Calculated properties

At the PBE level, Cd$_6$S$_3$Se$_2$Te in Cm (+0.5% biaxial strain parallel to (001)) shows an energy relative to the unstrained cell of 0.274 meV/atom and a mean in-plane stress, positive in tension of 0.304 GPa.
According to PBE, Ge5SiN8 in Pm has a shortest distance from Si to its first shell of neighbours of 1.747 Å and a longest distance from Si to its first shell of neighbours of 1.794 Å.
At the WC level, MnFePtNi in Pmmm (remark: not the ground state) shows a density of states within about 0.2 eV of the Fermi level of 1.109 states/eV per atom, a mean Fermi velocity of 2.955 10⁵ m/s, a spin polarisation near the Fermi level of 29.98 % and a largest spin moment on one atom of 2.511 μB.
At the vdW-DF-cx level, Pt3NiGe2Si2 in Pm (+1.6% biaxial strain in the (010) plane) shows a density of states within about 0.2 eV of the Fermi level of 0.297 states/eV per atom, an energy relative to the unstrained cell of 3.665 meV/atom and a mean in-plane stress, positive in tension of 2.439 GPa.
At the PBE level, SnGeBi2Sb2Se8 in P2 shows a volume of 29.1 Å³ per atom.
According to LDA, alpha-SnS in Pnma (+1.2% biaxial strain in the (100) plane) has a lowest optical phonon at the zone centre (negative if imaginary) of 46.08 cm⁻¹.
According to r2SCAN, silver indium disulfide in I4/mcm has a volume of 21.1 Å³ per atom. Measurements on AgInS2 (R-3m) find a volume of 19.76 Å³/atom (diffraction).
According to PET-OMat-S (machine-learned potential), N$_8$Pb$_3$Si$_3$ in R3 has a volume of 13.2 Å³ per atom.
According to PET-MAD-S 1.6 (machine-learned potential), gamma-Ge3N4 in Fd-3m has a volume of 9.9 Å³ per atom.
At the PBE level, calcium metatantalate in P4$_2$/mnm shows a hole mass (harmonic mean over directions) of 2.466 m_e.
According to PBE, CoPd in P$\bar{3}$m1 has a density of states within about 0.2 eV of the Fermi level of 1.220 states/eV per atom, a spin polarisation near the Fermi level of -59.56 % and a largest spin moment on one atom of 1.886 μB. As measured, CoPd (phase not stated) has an ordered moment of 2 μB (for Co, neutron diffraction).
According to PBEsol, a 2D slab of molybdenum(IV) selenide (-0.5% in-plane biaxial strain) has an energy relative to the unstrained cell of 0.738 meV/atom and a mean in-plane stress, positive in tension of -0.733 N/m.
At the MACE-MPA-0 (machine-learned potential) level, Al$_2$LaLuO$_6$ in P4/nbm shows a volume of 10.6 Å³ per atom.
At the LDA level, CuFeMn$_4$S$_8$ in F$\bar{4}$3m (remark: doubtful: it includes the strain energy of another functional's geometry) shows an energy of formation of -0.79 eV per atom.
At the HSE06@PBE level, a 2D slab of PtS$_2$Se$_2$Zr shows a calculated smallest direct gap of 1.604 eV.
According to MACE-MPA-0 (machine-learned potential), MoMnNi2 in Pmmm (remark: not the ground state) has an elastic Debye temperature of 447.4 K.
At the r2SCAN+D4 level, face-centered cubic elemental erbium (+1.6% uniaxial deformation along [001]) shows a net moment of 2.84 μB per atom. As measured, unstrained Er (phase not stated) has a saturation moment per atom of 9.1 μB (near 0 K).
At the PBE level, TaTe$_4$W in P$\bar{6}$m2 shows a density of states within about 0.2 eV of the Fermi level of 0.500 states/eV per atom.
According to PBEsol, rutile germanium(IV) oxide in P4$_2$/mnm (remark: doubtful) has a static permittivity of 13.9. In the lab, it shows a static permittivity of 14.5 (single crystal, in the basal plane, infrared reflectance).
At the HSE06@PBE level, Al$_2$AsGaP$_2$ in Imm2 shows a calculated band gap of 2.15 eV.
According to r2SCAN, Cd$_2$CoGeO$_5$ in P2$_1$ has a net moment of 0.34 μB per atom.
According to PBE, hexagonal cesium trichlorochromate(II) in P6$_3$/mmc (ferromagnetic) has an energy of formation of -1.42 eV per atom.
At the PBE level, Co$_3$Hf$_3$Sb$_4$ in I$\bar{4}$3d shows a lattice constant a of 9.095 Å.
At the GFN1-xTB (tight binding) level, SnGeSi4N8 in Pm (+1.5% uniaxial strain along [001]) shows an energy relative to the unstrained cell of 1.476 meV/atom and a uniaxial stress, positive in tension of 2.692 GPa.
According to LDA, As$_2$MgRu in R3m has an energy of formation of 0.19 eV per atom.
According to RPBE, Al$_{10}$Co$_2$Cu$_2$Ir in P4mm (+2% biaxial strain parallel to (001)) has a volume of 16.9 Å³ per atom.
At the MACE-MPA-0 (machine-learned potential) level, Nb5N6 in P63/mcm (+3% biaxial strain in the (0001) plane) shows a volume of 11.7 Å³ per atom. As measured, unstrained Nb5N6 (P63/mcm) has a volume of 11.02 Å³/atom (diffraction).
According to r2SCAN+D3(BJ), Ge$_2$SbV in P3m1 (pressure: 4 GPa) has a density of states within about 0.4 eV of the Fermi level of 0.587 states/eV per atom.
At the PET-OMAD-S (machine-learned potential) level, cubic trisilicon tetranitride (-1.6% biaxial strain parallel to (110)) shows an energy relative to the unstrained cell of 10.34 meV/atom and a mean in-plane stress, positive in tension of -12.66 GPa.
At the PBE level, MoN$_2$Zr in P$\bar{6}$m2 (+1.5% biaxial strain parallel to (0001)) shows a density of states within about 0.2 eV of the Fermi level of 0.262 states/eV per atom, a mean Fermi velocity of 2.165 10⁵ m/s, an energy relative to the unstrained cell of 8.147 meV/atom and a mean in-plane stress, positive in tension of 7.867 GPa.
At the PBEsol level, Ge$_3$Si$_{11}$ in R3m shows a lowest optical phonon at the zone centre (negative if imaginary) of 49.90 cm⁻¹.
According to PBEsol, cubic sodium tetrathioantimonate has a bulk modulus of 25 GPa.